Q: What does GGA-PBE give for GeHf3O8 (P2/m, No. 10) (at p = 3 GPa)?
A: The a is 4.733 Å, the lattice constant b is 3.157 Å, the c-axis lattice parameter is 9.482 Å, the crystallographic density Dx is 8.627 g/cm3, the mean nearest-neighbour distance is 2.006 Å and the ⟨d⟩ from the Ge site to its 6 NNs is 1.962 Å.

Q: What does GGA-PBE give for CoFe2Pd (P4/mmm, No. 123) (-3% (001) biaxial strain)?
A: The frequency of the lowest Γ-point optical mode (negative values denote imaginary frequencies) is 110.1 cm-1.

Task: estimate the GGA-PBE result for CaGe2O6Pb (P4/mmm, No. 123) (in the SrPbGe2O6 lattice) (remark: doubtful).
Answer: near-Fermi-level density of states (DOS, window half-width ≈ 0.2 eV) 0.011 states/eV per atom

Q: What does r²SCAN give for Co2NiP2Rh (P-62m, No. 189) (uniaxially strained by +2% along [0001], zero transverse strain)?
A: The largest local spin magnetic moment μ_spin is 0.988 μB.

Task: estimate the GGA-PBEsol result for GaBO3 (R-3c) (on the lattice of AlBO3).
Answer: static dielectric constant κ 10

Task: estimate the GGA-PBEsol result for a sheet of Sn3PbS2Se2.
Answer: a 8.311 Å, lattice constant b 8.571 Å, mean nearest-neighbour distance 2.657 Å, thickness between the outermost atoms 2.838 Å, shortest Pb–neighbor distance in the first coordination shell 2.672 Å and longest Pb–neighbour distance in the first coordination sphere 3.047 Å

Q: What does DFT-LDA give for cubic strontium titanium oxide ((001) plane strained biaxially by +4.5%, remaining dimensions unchanged)?
A: The E_strained − E_unstrained is 61.89 meV atom⁻¹ and the mean in-plane normal stress in the tension-positive convention is 16.97 GPa.

Q: What does PW91 give for Ga2AlAs3 (Cm)?
A: The effective mass of electrons is 0.04 m0.

Task: estimate the MS2 result for rock-salt germanium monosulfide.
Answer: cell volume per atom 19 Å³ per atom
In the lab, GeS (Pnma) shows a volume of 20.54 Å³/atom (diffraction).

Task: estimate the GGA-PBE result for α-cesium chloride (-0.75% (001) biaxial strain).
Answer: static dielectric constant κ 10
In the lab, unstrained CsCl (Pm-3m) shows a static permittivity of 7.2 (infrared reflectivity oscillator fit).

Q: What does SevenNet-l3i5 (machine-learned potential) give for Ga4AlAs3Sb2 (Cm) (-1.6% biaxial strain in the (001) plane)?
A: The E_strained − E_unstrained is 3.643 meV atom⁻¹ and the mean in-plane normal stress in the tension-positive convention is -1.424 GPa.

Q: What does GGA-PBE give for HfO6V2 (C222, No. 21)?
A: The heat of formation is -2.6 eV atom⁻¹.

Q: What does PET-OMat-S (machine-learned potential) give for Mn2Fe3 (Fmmm)?
A: The heat of formation is 0.0 eV atom⁻¹.

Q: What does PBE+D3(BJ) give for HfSSe (P3m1, No. 156) (uniaxial strain ∥ [0001]: -4.5%)?
A: The frequency of the lowest Γ-point optical mode (negative values denote imaginary frequencies) is 115.0 cm-1.

Q: What does PET-OMat-S (machine-learned potential) give for SnSi3 (P-4m2) (on the lattice of GeSi3)?
A: The bulk modulus is 113 GPa.

Task: estimate the GGA-PBEsol result for Al2AsGa2P3 (Pm, No. 6) (at p = 2 GPa).
Answer: calculated band-gap energy 1.1 eV

Task: estimate the PET-OMAD-S (machine-learned potential) result for L12 AgAu3 (Pm-3m, No. 221).
Answer: polycrystalline longitudinal elastic wave velocity vl 3.261 km s⁻¹, shear sound speed (polycrystalline) 1.284 km s⁻¹ and elastic Debye temperature θD 169.0 K

Task: estimate the PBEsol+D3(BJ) result for CdMgS4Zn2 (Pm, No. 6) (+3% (001) biaxial strain).
Answer: reciprocal of the direction-averaged inverse hole effective mass 0.388 m0

Task: estimate the SevenNet-l3i5 (machine-learned potential) result for AuCu2NiSn4 (P3m1, No. 156).
Answer: shear modulus (VRH average) 19.80 GPa, Hill Young's modulus EH 55.00 GPa, elastic stiffness constant C11 102.6 GPa, elastic stiffness constant C12 76.71 GPa, elastic stiffness constant C13 65.26 GPa and elastic stiffness constant C33 122.7 GPa

Q: What does GGA-PBEsol give for cubic strontium fluoride?
A: The static dielectric constant κ is 7.
In the lab, it shows a static permittivity of 6.5 (300 K, 500 Hz to 100 GHz).

Q: What does HSE06@PBE give for bromellite (beryllia) (uniaxially strained by +1.6% along [0001], zero transverse strain)?
A: The calculated band-gap energy is 9.3 eV.
As measured, unstrained BeO (P63mc) has a band gap of 10.59 eV (ground-state structure, not zinc-blende).

Q: What does SevenNet-l3i5 (machine-learned potential) give for cubic perovskite lead metastannate (Pm-3m, No. 221) (at p = 9 GPa) (remark: without LO-TO splitting)?
A: The ω_max(Γ) is 710 cm-1.

Task: estimate the DFT-LDA result for ReS2Se2Ta (P3m1, No. 156) (remark: doubtful: it includes the strain energy of another functional's geometry).
Answer: heat of formation -0.7 eV atom⁻¹

Task: estimate the GW (G0W0@PBE) result for 2H delafossite copper(I) aluminate ((0001) plane strained biaxially by -3.6%, remaining dimensions unchanged).
Answer: calculated band-gap energy 3.1 eV

Q: What does GGA-PBEsol give for AlB2-type HfB2 (P6/mmm)?
A: The a is 3.130 Å, the c-axis lattice parameter is 3.459 Å, the crystallographic density Dx is 11.32 g/cm3 and the mean nearest-neighbour distance is 2.039 Å.
Measurements on HfB2 (P6/mmm) find a = 3.14, c = 3.47 Å (C32) and a density of 11.2 g/cm³ (ceramic, bulk density).

Q: What does GGA-PBEsol give for LaO8Ta2Y (P2, No. 3) (uniaxial strain ∥ [001]: +0.8%)?
A: The calculated band-gap energy is 3.9 eV.

Task: estimate the GGA-PBEsol result for BiAsO4 (bismuth(III) arsenate) (I-4, No. 82) (at p = 0.5 GPa) (remark: without LO-TO splitting).
Answer: ω_max(Γ) 811 cm-1

Q: What does PBE0@PBE give for GaInO3 (P63/mmc, No. 194) (-1.6% (0001) biaxial strain)?
A: The calculated band-gap energy is 3.7 eV.
Measurements on unstrained GaInO3 (β-Ga2O3 type, C2/m) find a band gap of 3.3 eV (approximate).

Task: estimate the GGA-PBEsol result for AlGaP2 (R3m, No. 160).
Answer: effective mass of electrons 0.32 m0

Q: What does GGA-PBEsol give for In4SSe2Te (Fmm2, No. 42) (-3% (001) biaxial strain)?
A: The E_strained − E_unstrained is 10.89 meV atom⁻¹ and the mean in-plane normal stress in the tension-positive convention is -2.269 GPa.

Q: What does rSCAN give for TiSi (titanium monosilicide) (Cmmm, No. 65) (uniaxially strained by +2% along [100], zero transverse strain)?
A: The near-Fermi-level density of states (DOS, window half-width ≈ 0.2 eV) is 0.522 states/eV per atom.

Q: What does PBE+D3(BJ) give for bismoclite (bismuthyl chloride) (remark: without LO-TO splitting)?
A: The ω_max(Γ) is 466 cm-1.